Simulation summary

At the r2SCAN level, CuRh4Fe3 [R-3m] shows a slope of ln(magnetic moment) vs. ln(volume) of 0.26 and a modulus of hydrostatic compression of 216 GPa. According to r2SCAN, AlGd3C [Pm-3m] has a slope of ln(magnetic moment) vs. ln(volume) of 0.05 and a modulus of hydrostatic compression of 75.3 GPa. At the r2SCAN level, Sc3TiCo4 [P4/mmm] shows a slope of ln(magnetic moment) vs. ln(volume) of 1.97 and a modulus of hydrostatic compression of 114 GPa. According to r2SCAN, NiAs-type iron mononitride [P63/mmc] has a slope of ln(magnetic moment) vs. ln(volume) of 2.57 and a modulus of hydrostatic compression of 74.0 GPa. As measured, it has a bulk modulus of 185 GPa (single crystal, single-crystal synchrotron XRD in a diamond anvil cell). At the r2SCAN+U level, Ni4B2S6O25 [P-3] shows a slope of ln(magnetic moment) vs. ln(volume) of -0.02 and a modulus of hydrostatic compression of 68.5 GPa. According to r2SCAN+rVV10, GaRuSr2 [R3m] has a slope of ln(magnetic moment) vs. ln(volume) of -0.79 and a modulus of hydrostatic compression of 25.0 GPa. At the r2SCAN level, Cr5B2P [I4/mcm] shows a slope of ln(magnetic moment) vs. ln(volume) of 4.42 and a modulus of hydrostatic compression of 183 GPa. According to r2SCAN, Sc2TaFe [Imm2] has a slope of ln(magnetic moment) vs. ln(volume) of 3.86 and a modulus of hydrostatic compression of 91.4 GPa. According to r2SCAN, Mn12Sc2Si7 [P-6] has a slope of ln(magnetic moment) vs. ln(volume) of 1.36 and a modulus of hydrostatic compression of 84.8 GPa. At the r2SCAN+rVV10 level, Y6BiP4 [Cmcm] shows a slope of ln(magnetic moment) vs. ln(volume) of -0.12 and a modulus of hydrostatic compression of 78.6 GPa. At the r2SCAN level, CuNi [P63/mmc] shows a slope of ln(magnetic moment) vs. ln(volume) of 2.71 and a modulus of hydrostatic compression of 192 GPa. At the r2SCAN level, Zn2Ir3Sr [P6/mmm] shows a slope of ln(magnetic moment) vs. ln(volume) of 2.01 and a modulus of hydrostatic compression of 159 GPa. According to r2SCAN, Zn4VTi3 [Pmmm] has a slope of ln(magnetic moment) vs. ln(volume) of 1.40 and a modulus of hydrostatic compression of 114 GPa. According to r2SCAN, Pt2Ni3La [Cmmm] has a slope of ln(magnetic moment) vs. ln(volume) of 1.80 and a modulus of hydrostatic compression of 167 GPa. At the r2SCAN level, Ga2Co3Fe [P-3m1] shows a slope of ln(magnetic moment) vs. ln(volume) of 0.89 and a modulus of hydrostatic compression of 187 GPa. According to r2SCAN, Pd4FeTi [Cmmm] has a slope of ln(magnetic moment) vs. ln(volume) of 0.39 and a modulus of hydrostatic compression of 172 GPa. At the r2SCAN level, Ni6CoV [Amm2] shows a slope of ln(magnetic moment) vs. ln(volume) of 1.77 and a modulus of hydrostatic compression of 216 GPa. According to r2SCAN, chromium gallium carbide [R3m] has a slope of ln(magnetic moment) vs. ln(volume) of 2.39 and a modulus of hydrostatic compression of 143 GPa. Experimentally, Cr2GaC (P63/mmc) has a bulk modulus of 188 GPa (powder, synchrotron XRD in a diamond anvil cell to 50 GPa). At the r2SCAN level, IrMnGe [P-62m] shows a slope of ln(magnetic moment) vs. ln(volume) of 0.40 and a modulus of hydrostatic compression of 174 GPa. According to r2SCAN, Ga2RuCoY [I-4m2] has a slope of ln(magnetic moment) vs. ln(volume) of 10.0 and a modulus of hydrostatic compression of 113 GPa. According to r2SCAN, Pd6Ni2Mn [C2/m] has a slope of ln(magnetic moment) vs. ln(volume) of 0.28 and a modulus of hydrostatic compression of 167 GPa. At the r2SCAN level, CoFe4 [Fmmm] shows a slope of ln(magnetic moment) vs. ln(volume) of 0.47 and a modulus of hydrostatic compression of 191 GPa. At the r2SCAN level, Pd3FeLa2As4 [P-4m2] shows a slope of ln(magnetic moment) vs. ln(volume) of 0.74 and a modulus of hydrostatic compression of 109 GPa. According to r2SCAN, VPrGe3 [P63/mmc] (remark: 4f moments left out) has a slope of ln(magnetic moment) vs. ln(volume) of 2.22 and a modulus of hydrostatic compression of 91.1 GPa.